{"compound": "ZrSnS4", "space_group": "C2/m", "system": "two-dimensional (2D) nanosheet, 1-layer", "method": "DFT (LDA)", "energy of cleavage [J/m^2]": 0.26}
{"compound": "Sc5AlN6", "space_group": "P2/m", "system": "neutral scandium vacancy (V_Sc) (site 2 of 3), 24-site supercell", "method": "DFT-r2SCAN", "remark": "doubtful: the moment doesn't fit the electron count, so bands are partly filled on this k-mesh", "net spin magnetisation per cell [Bohr magnetons]": 1.929, "largest local spin magnetic moment μ_spin [Bohr magnetons]": 0.441}
{"compound": "GeSnO4(0 1 0) surface", "space_group": "Cmmm", "system": "13.3 Å thick film", "method": "TPSS", "electron affinity χ [eV]": 6.20}
{"compound": "ScInN2", "space_group": "Pmmn", "system": "(010) surface, 9.2 Å film", "method": "WC", "remark": "doubtful: it includes the strain energy of another functional's geometry", "specific surface energy [J/m^2]": 1.06}
{"compound": "NiAs-type MgTe", "space_group": "P63/mmc", "system": "(10-10) surface, 7.3 Å film", "method": "DFT (LDA)", "electron affinity χ [eV]": 4.29}
{"compound": "Sn6GeSi5", "space_group": "P1", "system": "neutral interstitial lithium atom (Li_i), 24-site supercell", "method": "DFT-PBE", "computed E_LUMO − E_HOMO [eV]": 0.000}
{"compound": "B2 PdMn", "space_group": "Pm-3m", "system": "Pt substituting for Mn, 1 in 16", "method": "PET-OMat-S (machine-learned potential)", "energy of substitution [eV]": -0.23}
{"compound": "MnRuP2(0 0 1) surface", "space_group": "P21/m", "system": "12.0 Å thick film", "method": "PET-OMat-S (machine-learned potential)", "specific surface energy [J/m^2]": 1.90}
{"compound": "cobalt monosilicide (CoSi)", "space_group": "Pnma", "measured": "CoSi (FeSi type, P213): formation enthalpy -24 kcal/mol", "method": "MACE-MPA-0 (machine-learned potential)", "formation energy per atom [eV/atom]": -0.52}
{"compound": "gallium phosphide (GaP)", "space_group": "R-3m", "system": "neutral gallium vacancy (V_Ga), 28-site supercell", "method": "DFT-PBEsol", "average outward relaxation of the first-neighbor shell around the defect [Å]": -0.028, "maximum displacement of a host atom from its unrelaxed position [Å]": 0.511}
{"compound": "Ti2Pt2AlP", "space_group": "R3m", "system": "iridium dopant on a platinum site (Ir_Pt) (next to 1 Al, 3 P and 4 Ti), substituted fraction x = 1/8", "method": "DFT-PBE", "computed E_LUMO − E_HOMO [eV]": 0.000}
{"compound": "In3P2As", "space_group": "Imm2", "method": "PET-MAD-S 1.6+D3(BJ) (machine-learned potential)", "lowest zone-center optical phonon frequency (negative if imaginary) [cm^-1]": 59.17}
{"compound": "WSTe", "space_group": "R3m", "system": "two-dimensional (2D) nanosheet, 1-layer", "method": "r2SCAN+rVV10", "remark": "doubtful", "electron affinity χ [eV]": 3.04}
{"compound": "MgZn3O4", "space_group": "Pm-3m", "measured": "MgZn3O4 (alloy, P63mc): band gap 3.83 eV (film, optical absorption)", "method": "DFT-r2SCAN", "computed band gap Eg [eV]": 1.84}
{"compound": "L10 AgAu", "space_group": "P4/mmm", "method": "DFT-r2SCAN", "c-axis resistivity–mean free path product [10⁻¹⁶ Ω m²]": 10.43}
{"compound": "Al2AsSb(11-20) surface", "space_group": "R3m", "system": "6.2 Å thick film", "method": "DFT (LDA)", "specific surface energy [J/m^2]": 0.79}
{"compound": "Sc3In2N5", "space_group": "Immm", "method": "PET-OMat-S (machine-learned potential)", "formation energy per atom [eV/atom]": -1.05}
{"compound": "alpha-PbO2-type SnO2", "space_group": "Pbcn", "measured": "SnO2 (Pbcn): band gap 3.74 eV (film, optical transmission)", "method": "DFT-PBEsol", "computed band gap Eg [eV]": 1.25}
{"compound": "MoPt2(0 0 1) surface", "space_group": "Immm", "system": "4.1 Å thick film", "method": "r2SCAN+rVV10", "electronic DOS in a window of about ±0.2 eV centered on the Fermi energy [states/eV per atom]": 1.841}
{"compound": "InGaS2", "space_group": "P-3m1", "system": "two-dimensional (2D) nanosheet, 1-layer", "method": "rev-vdW-DF2", "computed band gap Eg [eV]": 1.94}
{"compound": "In3GaTe2Se2", "space_group": "P3m1", "system": "neutral tellurium vacancy (V_Te) (site 1 of 2), 32-site supercell", "method": "HSE06@PBE", "computed widest band gap in the vicinity of the Fermi level [eV]": 0.512, "computed E_LUMO − E_HOMO [eV]": 0.512}
{"compound": "Hg5S4Te", "space_group": "I-4m2", "system": "bismuth dopant on a tellurium site (Bi_Te), substituted fraction x = 1/5", "method": "HSE03", "largest local spin magnetic moment μ_spin [Bohr magnetons]": 0.248}
{"compound": "InBi", "space_group": "P4/nmm", "system": "(001) surface, 19.6 Å film", "method": "DFT (LDA)", "remark": "doubtful", "electronic DOS in a window of about ±0.2 eV centered on the Fermi energy [states/eV per atom]": 0.350}
{"compound": "InAl4P3As2", "space_group": "Cm", "system": "neutral P vacancy (site 3 of 3), 30-atom cell", "method": "WC", "remark": "doubtful", "net spin magnetisation per cell [Bohr magnetons]": 0.333, "largest local spin magnetic moment μ_spin [Bohr magnetons]": 0.028}
{"compound": "SrNi2As2", "space_group": "I4/mmm", "system": "(101) surface, 7.7 Å film", "method": "DFT-PBE", "E_vac − EF [eV]": 4.30}
{"compound": "WMoSe3Te", "space_group": "P3m1", "system": "neutral W vacancy, 24-atom cell, from the pure elements", "method": "DFT (LDA)", "remark": "doubtful: it includes the strain energy of another functional's geometry", "E_form [eV]": 4.79}
{"compound": "HfSiC2", "space_group": "P3m1", "method": "PET-OMAD-S (machine-learned potential)", "lowest zone-center optical phonon frequency (negative if imaginary) [cm^-1]": 37.35}
{"compound": "2H-molybdenum ditelluride", "system": "two-dimensional (2D) nanosheet, 1-layer", "measured": "MoTe2 (P63/mmc): ionisation energy 4.9 eV ((0001) face, photoemission)", "method": "DFT-r2SCAN", "valence band maximum below the vacuum level [eV]": 5.05}
{"compound": "chalcopyrite copper aluminum disulfide", "space_group": "I-42d", "system": "neutral sulfur vacancy (V_S), 32-atom simulation cell, with respect to the elemental phases", "method": "revTPSS", "remark": "doubtful: it includes the strain energy of another functional's geometry", "E_form [eV]": 3.39}
{"compound": "GeCrTe3", "space_group": "R-3", "system": "two-dimensional (2D) nanosheet, 1-layer", "method": "DFT-PBEsol", "magnetic moment [μ_B/atom]": 0.60}
{"compound": "delafossite LaCuO2(11-20) surface", "system": "5.7 Å thick film", "method": "DFT-PBEsol", "computed band gap Eg [eV]": 1.73}
{"compound": "MgZnO2", "space_group": "Cm", "system": "neutral Mg vacancy (site 3 of 4), 32-atom cell", "method": "DFT (LDA)", "net spin magnetisation per cell [Bohr magnetons]": 2, "largest local spin magnetic moment μ_spin [Bohr magnetons]": 0.433}